Sr4O3F2 [C2/m], (110) surface, 10.2 Å film; HSE06 hybrid DFT; computed E_g 2.98 eV
Zr2Ge [I4/mcm]; PET-MAD-S 1.6 (machine-learned potential); arithmetic mean of the Voigt and Reuss shear moduli 66.18 GPa; E_VRH 166.1 GPa; C11 191.3 GPa; C12 84.38 GPa; C13 66.80 GPa; C33 199.2 GPa
Tl2MnSnTe4 [I-42m], (100) surface, 12.6 Å film; r2SCAN meta-GGA (remark: not the ground state); net magnetic moment μ 0.62 μB/atom
YSc7N8 [Pmmm], aluminum on the scandium site (Al_Sc) (site 3 of 4), site fraction 1/14; vdW-DF3-opt2 (remark: doubtful: it includes the strain energy of another functional's geometry); substitution energy E_sub 2.57 eV
Ti7CN6 [C2/m], neutral vacant titanium site (Va_Ti) (site 4 of 4), 42-atom cell, chemical potentials of the pure elements; optB86b-vdW (remark: doubtful: it includes the strain energy of another functional's geometry); defect formation enthalpy ΔH_f 3.55 eV
FeNiAs [P31m], neutral hydrogen at an interstitial site (H_i), periodic cell with 27 atoms; r2SCAN meta-GGA (remark: not the ground state); D(E) averaged from about 0.4 eV below to about 0.4 eV above E_F 0.523 states/eV per atom; DOS spin polarization near E_F -18.63 %; total magnetic moment per cell 24.31 Bohr magnetons; largest local magnetic moment (spin contribution) 2.910 Bohr magnetons
Ca3LaPd4 [P4/mmm], yttrium on the calcium site (Y_Ca) (next to 6 Ca and 8 Pd), site fraction 1/12; PET-OMAD-S (machine-learned potential); substitution energy E_sub -0.71 eV
ScZrTe [P4/nmm], hafnium on the scandium site (Hf_Sc), site fraction 1/8; HSE06 hybrid DFT; substitution energy E_sub 1.07 eV
HfTaCN [R-3m], (11-20) surface, 4.8 Å film; r2SCAN meta-GGA (remark: doubtful); D(E) averaged from about 0.2 eV below to about 0.2 eV above E_F 0.495 states/eV per atom
ScNb2Rh9 [P4/mmm], neutral Nb-on-Rh antisite (site 4 of 4), 48-atom cell, from the pure elements; DFT (PBEsol); defect formation enthalpy ΔH_f 0.50 eV
CuCoS2 [R-3m]; TM (remark: doubtful: it includes the strain energy of another functional's geometry); enthalpy of formation -0.32 eV/atom
TaAu4 [I4/mmm]; PET-MAD-S 1.6 (machine-learned potential); arithmetic mean of the Voigt and Reuss shear moduli 34.24 GPa; E_VRH 94.67 GPa; C11 189.8 GPa; C12 114.3 GPa; C13 110.4 GPa; C33 163.1 GPa
C54-TiSi2, magnesium on the titanium site (Mg_Ti), site fraction 1/12; r2SCAN meta-GGA; D(E) averaged from about 0.4 eV below to about 0.4 eV above E_F 0.358 states/eV per atom
CrPt5 (110) surface [P4/mmm], thickness t = 7.7 Å; DFT (PBEsol) (remark: doubtful); mean nearest-neighbor separation 2.632 Å; geometric slab thickness excluding atomic radii 5.780 Å; separation of the closest pair of atoms 2.559 Å
ZrTi3NbN5 [R3m], neutral niobium antisite on the zirconium site (Nb_Zr), 40-atom cell, chemical potentials of the pure elements; PET-MAD-S 1.6 (machine-learned potential) (remark: doubtful: the cells may differ in a second way, such as a distortion that only some of them made, so their differences needn't come from the stated change); defect formation enthalpy ΔH_f 1.25 eV
LN-type ZnSnO3; HSE06 hybrid DFT; C44 79.14 GPa; Hill-averaged Poisson ratio 0.308; speed of sound (longitudinal, polycrystalline) 6.726 km/s; polycrystalline transverse sound velocity 3.541 km/s; Debye temperature (elastic) 526.5 K
MgBi2O6 [P42/mnm], iron on the bismuth site (Fe_Bi), site fraction 1/8; r2SCAN meta-GGA; substitution energy E_sub 0.33 eV
cristobalite-type GeO2 [P41212], selenium on the oxygen site (Se_O), site fraction 1/16; r²SCAN+rVV10; computed largest gap near E_F 2.586 eV; computed HOMO-LUMO gap 2.586 eV; vs expt.: undoped GeO2 (rutile, P42/mnm): band gap = 4.68 eV (10 K, optical absorption)
Ta2SbO7F [Cmmm]; SCAN+rVV10; enthalpy of formation -2.71 eV/atom
Y3Sc3AsS5 [Cm]; mBEEF (remark: doubtful: it includes the strain energy of another functional's geometry); enthalpy of formation -1.99 eV/atom
Co3Pd [I4/mmm]; DFT-LDA; net magnetic moment μ 1.37 μB/atom
HfTaSi [I4/mmm]; HSEsol; D(E) averaged from about 0.2 eV below to about 0.2 eV above E_F 0.326 states/eV per atom
Li5PS [P4/mmm]; r2SCAN meta-GGA; unit-cell edge length a 4.064 Å; c lattice constant 5.989 Å
HgCdSTe [R3m], arsenic on the sulfur site (As_S), site fraction 1/7; HSE06 hybrid DFT (remark: doubtful: it includes the strain energy of another functional's geometry); substitution energy E_sub 1.25 eV